[HSE06 hybrid DFT] strontium scandium oxide Sr3Sc4O9 (R3), cell parameters taken from Sr3Lu4O9: calculated E_g^dir = 5.017 eV
[PBEsol+DMFT] ZrNbCN (Pmma), +0.5% (001) biaxial strain: calculated energy band gap = 0.00 eV
[WC] Pb2Ca2Sb2Se (I4/mmm): cell volume per atom = 33.1 A^3/atom
[r2SCAN meta-GGA] strontium scandium gold oxide Sr2ScAuO6 (Fm-3m), at 9 GPa: cell volume per atom = 12.4 A^3/atom
[r2SCANh] indium tungsten nitride InWN3 (Pmc2_1), +1% (001) biaxial strain: calculated E_g^dir = 1.978 eV, median energy of optical transitions = 4.705 eV
[DFT (PBEsol)] B2 IrAl (Pm-3m), uniaxial [001] strain of +1.5%, laterally clamped (remark: doubtful: the average over energy may be far from the value at the Fermi level itself, and can even change the other way): density of electronic states g(E) within roughly 0.2 eV on either side of the Fermi level = 0.343 states/eV per atom
[DFT (PBEsol)] Sn2GeSe6, two-dimensional crystal, under an in-plane biaxial strain of -0.5%: ionization potential = 5.73 eV
[r2SCAN meta-GGA] CaGe2P2 (R-3m), +1.6% biaxial strain in the (0001) plane, other dimensions held: mean nearest-neighbour distance = 2.607 Å, d_min(Ca–first shell) = 2.932 Å, longest Ca–neighbour distance in the first coordination sphere = 2.932 Å
[r2SCAN meta-GGA] LiH3N3C3Se3Cl (R3m) (remark: doubtful): effective mass of electrons = 1.47 mₑ
[SOGGA] SmSb2O4Cl (P4/mmm): formation energy per atom = -1.97 eV/atom
[LAK] In3Al2P4As (R3m): orientationally averaged effective hole mass (harmonic average) = 0.295 mₑ
[vdW-DF-C09] SrCuAs (P63/mmc): formation energy per atom = -0.85 eV/atom
[DFT (PBEsol)] intermetallic TaTiCo2 (P4/mmm), [001] axis strained uniaxially by -1.5%: density of electronic states g(E) within roughly 0.2 eV on either side of the Fermi level = 1.364 states/eV per atom, avg. Fermi velocity v_F = 3.133 10⁵ m/s, elastic strain energy = 0.551 meV/atom, axial stress under uniaxial loading (tensile positive) = -0.804 GPa
[MACE-MPA-0 (machine-learned potential)] intermetallic Ta6FeAl2 (P-62m): isotropic shear modulus μ (Hill approximation) = 63.97 GPa, polycrystalline Young's modulus (Hill) = 171.6 GPa, elastic stiffness coefficient c11 = 260.9 GPa, elastic stiffness coefficient c12 = 116.7 GPa, elastic stiffness coefficient c13 = 158.6 GPa, elastic stiffness coefficient c33 = 232.9 GPa
[PET-OMat-S (machine-learned potential)] intermetallic SrMgAl4 (P6/mmm): isotropic shear modulus μ (Hill approximation) = 19.84 GPa, polycrystalline Young's modulus (Hill) = 51.51 GPa, VRH Poisson's ratio = 0.298, speed of sound (longitudinal, polycrystalline) = 5.078 km/s, transverse wave speed c_T in a polycrystalline solid = 2.724 km/s, θ_D from the mean sound velocity = 319.6 K
[DFT (PBEsol)] intermetallic YGa2 (I4_1/amd): formation energy per atom = -0.71 eV/atom; vs expt.: YGa2 (P6/mmm): formation enthalpy = -204 kJ/mol (give or take 0.024, by direct synthesis calorimetry)
[PET-MAD-S 1.6 (machine-learned potential)] titanium zinc nitride Ti3ZnN2 (P6_3/mmc): formation energy per atom = -1.45 eV/atom
[SevenNet-0 (machine-learned potential)] intermetallic MnPt2Al4 (R-3m): cell volume per atom = 15.3 A^3/atom
[HSE06 hybrid DFT] intermetallic HfTa2Ir3Zn6 (Cmm2): density of electronic states g(E) within roughly 0.4 eV on either side of the Fermi level = 0.326 states/eV per atom
[PET-OMat-S (machine-learned potential)] intermetallic Ta5Fe4Cu (P4/mmm): formation energy per atom = -0.08 eV/atom
[r2SCAN meta-GGA] tetragonal copper nitroprusside (FeCuC5N6O), +1.6% biaxial strain in (110), no Poisson relaxation: mean nearest-neighbour distance = 1.251 Å, d_min(Fe–first shell) = 1.651 Å, longest Fe–neighbour distance in the first coordination sphere = 1.651 Å
[PET-OMAD-S (machine-learned potential)] intermetallic Mg4In4Al (Cm): isotropic shear modulus μ (Hill approximation) = 8.47 GPa, polycrystalline Young's modulus (Hill) = 23.89 GPa, VRH Poisson's ratio = 0.410, speed of sound (longitudinal, polycrystalline) = 3.387 km/s, transverse wave speed c_T in a polycrystalline solid = 1.322 km/s, θ_D from the mean sound velocity = 158.7 K
[r2SCAN+D3(BJ)] In5Ga3Te4Se4 (P3m1): calculated energy band gap = 0.33 eV
[DFT (PBEsol)] Ga4PAs3 (Amm2): calculated energy band gap = 0.70 eV; vs expt.: Ga4PAs3 (alloy, F-43m): band gap = 1.72 eV (film, photoluminescence)